layered lithium nickel oxide [#166], +1.5% biaxial strain in the (0001) plane, other dimensions held | PW91 | ⟨v$_{F}$⟩: 1.566 10⁵ m/s | spin polarization near the Fermi level: 100 % | highest spin moment of any atom: 0.789 Bohr magnetons
WMoN$_{2}$Br$_{2}$ [#187], at 20 GPa | PBE+D3(BJ) | electronic density of states near the Fermi level (within about 0.2 eV): 0.526 states/eV per atom
ZnCd$_{3}$O$_{4}$ [#215] | r2SCAN meta-GGA | lattice parameter a: 4.954 Å | density ρ: 6.372 g/cm³ | mean NN distance: 2.067 Å | shortest Cd–X distance (X in the first shell): 2.204 Å | d$_{max}$ from Cd to its first coordination shell: 2.204 Å
Ta3Nb3C2S4 [P-3m1] | DFT-LDA | electronic density of states near the Fermi level (within about 0.4 eV): 0.693 states/eV per atom
ZnBi$_{2}$SnO$_{6}$ [#146], +1.5% uniaxial strain along [11-20] | HSE06@PBE | computed VBM–CBM gap: 4.21 eV
C$_{2}$GeSi [#12], at 3 GPa | GFN1-xTB (tight binding) | computed VBM–CBM gap: 0.00 eV
TiTaW$_{6}$ [#47], +1.6% biaxial strain in the (001) plane | DFT (PBEsol) | mean atomic volume: 16.1 Å³ per atom
RbO$_{4}$Cl [#216] | DFT (PBE) | computed lowest direct bandgap: 5.200 eV
KYS2 [R-3m], +1.5% uniaxial strain along [11-20], other dimensions held | WC | computed VBM–CBM gap: 2.16 eV [experimental value: KYS2 (R-3m): band gap = 4.01 eV (doped, band edge in photoluminescence excitation)]
FeNiTe2 [P-3m1], -3.6% biaxial strain in the (11-20) plane, other dimensions held | DFT (PBE) | electronic density of states near the Fermi level (within about 0.2 eV): 0.820 states/eV per atom | ⟨v$_{F}$⟩: 3.402 10⁵ m/s | strain energy: 40.13 meV atom⁻¹ | average in-plane stress (tensile positive): -10.65 GPa
Mg$_{2}$Sc [#194] | DFT (PBEsol) | density ρ: 2.240 g/cm³ | mean NN distance: 3.196 Å | lattice parameter a: 3.200 Å | cell parameter along the c axis: 15.64 Å | mean distance between the scandium site and the 12 closest atoms: 3.198 Å
LaFeSe$_{3}$ [#221] | SevenNet-l3i5 (machine-learned potential) | mean atomic volume: 22.1 Å³ per atom
Ti2CN [Pmmn], -0.8% uniaxial strain along [100] | DFT (PBEsol) | lattice parameter a: 2.980 Å | b-axis length: 4.250 Å | cell parameter along the c axis: 6.035 Å | density ρ: 5.291 g/cm³ | mean NN distance: 2.111 Å | shortest N–X distance (X in the first shell): 2.123 Å
Ta6NbC7 [R-3m], at 6 GPa | DFT (PBEsol) | mean atomic volume: 10.8 Å³ per atom
Ga$_{3}$AlN$_{4}$ [#156], at 10 GPa | DFT (PBEsol) | mean atomic volume: 10.6 Å³ per atom
SnSi$_{2}$ [#225] | DFT (PBEsol) (remark: doubtful: it includes the strain energy of another functional's geometry) | relative total energy (Imm2 phase taken as zero): 577.1 meV atom⁻¹
AgRu [#40] | DFT (PBEsol) | E$_{f}$: 0.59 eV atom⁻¹
GeSi$_{2}$O$_{6}$ [#21], +0.8% uniaxial strain along [001] | DFT (PBEsol) (remark: doubtful) | shortest Ge–X distance (X in the first shell): 1.749 Å | d$_{max}$ from Ge to its first coordination shell: 1.749 Å
In$_{4}$AsP$_{3}$ [#215] | GFN1-xTB (tight binding) | mean atomic volume: 26.9 Å³ per atom
TaAs$_{2}$ (tantalum diarsenide) [#180] | PET-OMat-S (machine-learned potential) | mean atomic volume: 17.0 Å³ per atom
YGa$_{2}$N$_{3}$ [#164] | r2SCAN meta-GGA (remark: doubtful) | harmonic mean of the directional hole effective masses: 0.705 m0
Hf$_{2}$NbMo$_{2}$C$_{5}$ [#139] | PET-MAD-S 1.6 (machine-learned potential) (remark: without LO-TO splitting) | maximum zone-center phonon frequency (no LO-TO splitting): 648 cm⁻¹
CrSbO3 [R3c] | r2SCAN meta-GGA | total magnetic moment per atom: 0.60 μ_B/atom
ScTaC$_{2}$ [#194] | PW91 | electronic density of states near the Fermi level (within about 0.2 eV): 0.153 states/eV per atom
PbHgSSe [#25] | DFT (PBEsol) | electronic density of states near the Fermi level (within about 0.2 eV): 0.192 states/eV per atom | ⟨v$_{F}$⟩: 6.443 10⁵ m/s
BaHF (barium hydride fluoride) [#216] | LAK | Poisson's ratio (Voigt–Reuss–Hill average): 0.281 | longitudinal sound speed in the polycrystalline material: 4.300 km s⁻¹ | polycrystalline transverse sound velocity: 2.374 km s⁻¹ | Θ$_{D}$ (elastic): 286.1 K
CdHgSSe [#156] | vdW-DF-cx | mean atomic volume: 26.7 Å³ per atom
Ba$_{2}$CaTi$_{3}$O$_{9}$ [#38] | DFT (PBE) | mean atomic volume: 12.9 Å³ per atom
Ge3Si3N8 [Pm], -0.5% uniaxial strain along [100] | GLLB-SC | computed lowest direct bandgap: 5.009 eV
YLuO$_{3}$ [#156], +3.6% biaxial strain in the (0001) plane, other dimensions held | HSE06 hybrid DFT | computed VBM–CBM gap: 5.33 eV
TiS$_{2}$ (titanium disulfide), sheet, on the lattice of TiSe2 | PET-MAD-S 1.6 (machine-learned potential) (remark: without LO-TO splitting) | maximum zone-center phonon frequency (no LO-TO splitting): 349 cm⁻¹
Co$_{3}$Pd [#12] | DFT (PBE) | electronic density of states near the Fermi level (within about 0.2 eV): 1.033 states/eV per atom | ⟨v$_{F}$⟩: 2.973 10⁵ m/s | spin polarization near the Fermi level: -72.41 % | highest spin moment of any atom: 1.829 Bohr magnetons